First-principles data

Within r2SCAN meta-GGA, tetragonal sodium hydrogen difluoride [I4/mcm] is found to have a computed maximum gap around the Fermi energy of 8.172 eV and a computed highest occupied to lowest unoccupied eigenvalue gap of 8.172 eV.
Within HSE06@PBE, Ga4P3As [P-4m2] is found to have a computed maximum gap around the Fermi energy of 2.004 eV and a computed highest occupied to lowest unoccupied eigenvalue gap of 2.004 eV. Experiment gives GaP0.75As0.25 (alloy, F-43m) a band gap of 2.12 eV (300 K, indirect, single-crystal epitaxial film, optical measurement).
Within r2SCAN meta-GGA, a neutral indium-site vacancy (VIn) in tetragonal InGa2AlAs4 [P-4m2] (64-atom host supercell) is found to have a computed maximum gap around the Fermi energy of 0.812 eV and a computed highest occupied to lowest unoccupied eigenvalue gap of 0.000 eV.
A neutral aluminum antisite on the gallium site (AlGa) (site 1 of 2) in trigonal InGaAlN3 [P3m1] (36-atom host supercell) was studied in DFT-LDA, where its computed maximum gap around the Fermi energy equals 0.830 eV and its computed highest occupied to lowest unoccupied eigenvalue gap equals 0.830 eV.
orthorhombic Sr2SnS4 [Ama2] was studied in DFT (PBEsol), where its computed maximum gap around the Fermi energy equals 2.467 eV and its computed highest occupied to lowest unoccupied eigenvalue gap equals 2.467 eV.
monoclinic GeSi5N8 [Pm] was studied in HSE06@PBE, where its computed maximum gap around the Fermi energy equals 5.637 eV and its computed highest occupied to lowest unoccupied eigenvalue gap equals 5.637 eV.
A magnesium-for-strontium substitution (MgSr) in cubic Ba3SrS4 [Pm-3m] (1 out of 4) was studied in DFT (PBE), where its computed maximum gap around the Fermi energy equals 2.322 eV and its computed highest occupied to lowest unoccupied eigenvalue gap equals 2.322 eV.
A neutral Sn vacancy (next to 6 S) in Sn4S7Se [R3m] (24-atom cell) was studied in DFT-LDA (remark: doubtful: the moment doesn't fit the electron count, so bands are partly filled on this k-mesh), where its computed maximum gap around the Fermi energy equals 0.315 eV and its computed highest occupied to lowest unoccupied eigenvalue gap equals 0.000 eV.
An oxygen-for-fluorine substitution (OF) in trigonal magnesium fluoride [P3_121] (16.7% O doping) was studied in HSE06@PBE (remark: doubtful), where its computed maximum gap around the Fermi energy equals 3.801 eV. When undoped MgF2 (P42/mnm) is measured, the band gap is 12.4 eV (reflectance).
Within HSEsol, a neutral potassium-site vacancy (VK) in tetragonal KNaMg2As2 [P4mm] (24-atom host supercell) is found to have a computed maximum gap around the Fermi energy of 1.476 eV, a computed highest occupied to lowest unoccupied eigenvalue gap of 0.000 eV and a largest atomic spin magnetic moment of 0.115 μB.
A neutral indium antisite on the scandium site (InSc) (site 2 of 2) in orthorhombic Sc3In2N5 [Immm] (30-atom host supercell) was studied in DFT-LDA, where its computed maximum gap around the Fermi energy equals 1.247 eV and its computed highest occupied to lowest unoccupied eigenvalue gap equals 1.247 eV.
Within vdW-DF-cx, the neutral oxygen interstitial (O_i) in rhombohedral MgCdS2 [R-3m] (28-atom host supercell) is found to have a computed maximum gap around the Fermi energy of 1.577 eV and a computed highest occupied to lowest unoccupied eigenvalue gap of 1.577 eV.